Computed values

Compound  Symmetry  System  Functional  Remark  Result  experiment
WO3  Pm-3m  -0.5% uniaxial strain along [110]  GGA-PBE  -  lowest optical phonon frequency at Γ (imaginary shown as negative) -281.8 cm-1  -
ScNi₆AsP₃  P6̄m2  -2.4% strain applied along the [0001] axis  r2SCAN meta-GGA  -  electronic density of states near the Fermi level (within about 0.4 eV) 0.520 states/eV per atom  -
CoZnO₂  P3m1  -  r2SCAN meta-GGA  not the ground state  largest on-site spin moment 2.631 Bohr magnetons  -
C15 ScAl2  Fd-3m  +4.5% biaxial strain in the (001) plane  WC  without LO-TO splitting  ω_max(Γ) 433 cm-1  -
In₃NSb₂  Immm  -  PBE+D2  -  electronic density of states near the Fermi level (within about 0.2 eV) 0.336 states/eV per atom  -
Zr4Al3C6  P63/mmc  -  AM05  -  electronic density of states near the Fermi level (within about 0.4 eV) 0.097 states/eV per atom  -
ZnSnO3  R32  -  GGA-PBE  doubtful  elastic tensor component C12 136.5 GPa  -
As2Se3  C2/m  -  DFT-LDA  -  volume per atom 22.2 A^3/atom  volume = 23.13 Å³/atom (diffraction)